Y3In5O12 [Ia-3d] / r2SCAN meta-GGA / lattice thermal conductivity along the a axis at 300 K from the Boltzmann transport equation with r2SCAN 2.03 W m⁻¹ K⁻¹ / lattice thermal conductivity along the b axis at 300 K (BTE, r2SCAN) 2.03 W m⁻¹ K⁻¹ / phonon thermal conductivity along the c axis at 300 K from r2SCAN Boltzmann transport calculations 2.03 W m⁻¹ K⁻¹ / mean free path above which phonons carry half of the heat at 300 K (Boltzmann transport, r²SCAN) 35.6 nm / four-phonon contribution to the total scattering rate of heat-carrying phonons at 300 K (BTE, r2SCAN) 4.6 % / max. principal κ_L (300 K, BTE, r2SCAN) 2.03 W m⁻¹ K⁻¹
SiAs4Se8 [F-43m] / Meep, on r2SCAN+rVV10 with the gap of HSE06 / WGP ER (λ = 193 nm) 14.2 dB / TM transmittance of the wire-grid polarizer at 193 nm 28 %
Gd3CuO6 [P-1] / PBEsol, on the structure from r2SCAN+U / electronic dielectric constant calculated with PBEsol 6.84
ZrRhCu [Cmcm], (010) slab / r2SCAN meta-GGA / surface formation energy 1.73 J/m^2
ordered inverse spinel zinc orthotitanate / r2SCAN meta-GGA / ΔH_f -2.36 eV atom⁻¹; vs lab value: formation enthalpy = -1649.8 kJ/mol (tetragonal, 298 K)
monoclinic aluminum niobate / HSE06 hybrid DFT / κ_ph(300 K) along a from HSE06 Boltzmann transport calculations 15.08 W m⁻¹ K⁻¹ / HSE06 phonon thermal conductivity in the b direction at 300 K from Boltzmann transport theory 21.73 W m⁻¹ K⁻¹ / HSE06 lattice thermal conductivity κ_lat in the c direction at 300 K from the phonon Boltzmann equation 15.26 W m⁻¹ K⁻¹ / phonon MFP at 50% of cumulative κ_L at 300 K from the HSE06 Boltzmann transport equation 75.2 nm / direction-averaged LTC in the isotopically pure limit at 300 K (phonon BTE at the HSE06 level) 17.40 W m⁻¹ K⁻¹ / 4ph share of the total scattering rate of heat-carrying phonons at 300 K (HSE06 phonon BTE) 3.1 %; vs lab value: thermal conductivity = 2 W/(m K) (polycrystal, 90.6% dense, 298 K, laser flash with DSC heat capacity)
Ta2Mo [I4/mmm] / r2SCAN+rVV10 / ΔH_f -0.16 eV atom⁻¹
Zn2Sn2AsP3 [C2], temperature: 300, mass of: As, mass: 31.0 / Boltzmann equation in the hybrid HSE06, with As's mass set to 31 / ⟨κ_l⟩ (300 K, BTE, HSE06, one element assigned a different mass) 34.57 W m⁻¹ K⁻¹ / κ_L along the highest-κ_L direction with one element's mass modified (BTE, HSE06, 300 K) 37.11 W m⁻¹ K⁻¹ / phonon thermal conductivity κ_ph in the lowest-κ direction at 300 K, from the Boltzmann equation with the HSE06 hybrid functional and a modified mass for one element 32.07 W m⁻¹ K⁻¹ / κ_L,max/κ_L,min at 300 K (HSE06 phonon BTE, mass of one element altered) 1.16 / HSE06-BTE mean phonon thermal conductivity κ_ph at 300 K with no isotope disorder and the mass of one element substituted 38.80 W m⁻¹ K⁻¹ / mean relative phonon linewidth at 300 K (BTE, HSE06, one element's mass changed) 0.37 %
ordered ZnSe0.75S0.25 [I-42m], temperature: 300, bands: hse06, carriers: electrons, doping: 19 / r2SCAN's bands fitted to HSE06's (with spin-orbit coupling) / SOC-included HSE06 gap of the input bands 2.56 eV
Mn2Fe5Al [R-3m], (10-11) surface / r2SCAN meta-GGA / vacuum work function 4.04 eV
ZrTi3In2N2 [P3m1] / r2SCAN meta-GGA / cell volume per atom 15.1 Å³ per atom
BaCu3As2 [C2/m] / r2SCAN meta-GGA / crystal density 6.82 g cm⁻³ / E_compound − E_competing phases 6 meV/atom / cohesive energy 3.76 eV atom⁻¹ / DOS at the Fermi level 0.33 per eV per atom
cubic perovskite barium stannate / HSE06 hybrid DFT / computed smallest valence-to-conduction band separation at the same k-point 3.08 eV / computed band gap with SOC 2.64 eV; vs lab value: smallest direct gap = 3.5 eV (cubic perovskite, approximate), band gap = 3.15 eV (powder, diffuse reflectance)
BaAg2GeTe4 [I222], (011) surface / r2SCAN meta-GGA (remark: perhaps lowered by a distortion) / surface formation energy 0.33 J/m^2
InAsTe3 [P21/m] / Boltzmann equation in the hybrid HSE06+D3 (remark: relaxed again to a c axis 7% shorter than its try's) / fractional contribution of the wave-like channel to κ_ph at T = 300 K (BTE, HSE06 force constants) 12.21 % / average phonon broadening relative to mode frequency at 300 K from the BTE with the HSE06 hybrid functional 3.21 %
EuRu2CP [Cmcm] / r2SCAN meta-GGA / ΔH_f -0.62 eV atom⁻¹
Y5BS4 [I4/m] / r2SCAN meta-GGA / crystal density 4.62 g cm⁻³ / E_compound − E_competing phases 5 meV/atom / cohesive energy 5.84 eV atom⁻¹ / DOS at the Fermi level 0.27 per eV per atom
Ho5ZnSe4 [I4/m] / r2SCAN meta-GGA / product λ⟨ω²⟩ of EPC constant and mean square phonon frequency in r2SCAN, with any SOC correction 66 meV² / α²F-weighted log-average phonon energy from r2SCAN, including any correction for SOC 12.7 meV
Mg2Ti5C3 [R-3m] / r2SCAN meta-GGA / cell volume per atom 14.4 Å³ per atom
Li6Hg3In [P21/m] / r2SCAN meta-GGA / ΔH_f -0.35 eV atom⁻¹
ordered Cd0.25Zn0.75Se [P-43m] / an independent-particle absorption spectrum (r2SCAN, shifted to HSE06's gap) / computed optical absorption edge minus bandgap 0.02 eV
FeSi-type PdAl, (210) slab / r2SCAN meta-GGA / surface formation energy 1.83 J/m^2
BaNb2O6 (barium metaniobate) [C2221] / r2SCANh, of the electrons alone, at long wavelengths / optical birefringence 0.089 / RI 2.145
Sc8N5 [R-3m], spin-orbit: if heavy / isotropic Eliashberg theory in r2SCAN / isotropic Migdal–Eliashberg critical temperature 0.0 K
CdI2-type germanium diiodide / full matrix elements in PBEsol, on HSE06's bands / hole mobility μ_h (full matrix elements) 11 cm2/V·s
Y2CrO6 [I-42m] / r2SCAN meta-GGA / compression modulus 133 GPa
Sc5Sb4Se [R-3m] / r2SCAN+rVV10 / crystal density 5.44 g cm⁻³ / E_compound − E_competing phases 14 meV/atom / cohesive energy 4.76 eV atom⁻¹ / DOS at the Fermi level 0.25 per eV per atom
TmSc2Bi [Cmcm] / r2SCAN meta-GGA / compression modulus 64 GPa
DyRh2Si2 [P4/nmm], (001) slab / r2SCAN meta-GGA / surface formation energy 1.77 J/m^2
Ti3Sn7O20 [Amm2] / r2SCAN meta-GGA / cell volume per atom 11.6 Å³ per atom
Pb2MnWO6 (lead manganese tungstate) [Fm-3m] / r2SCAN+U / net magnetization 0.00 μB per atom
GeAs3Se6 [R3] / r2SCAN meta-GGA / hyperbolic bandwidth 0.00 eV / chroma 3 / lightness in CIE L*a*b* colour space 67 / colour coordinate a* -2 / yellowness (b*) -1 / smallest eigenvalue of the plasma frequency tensor 1.32 eV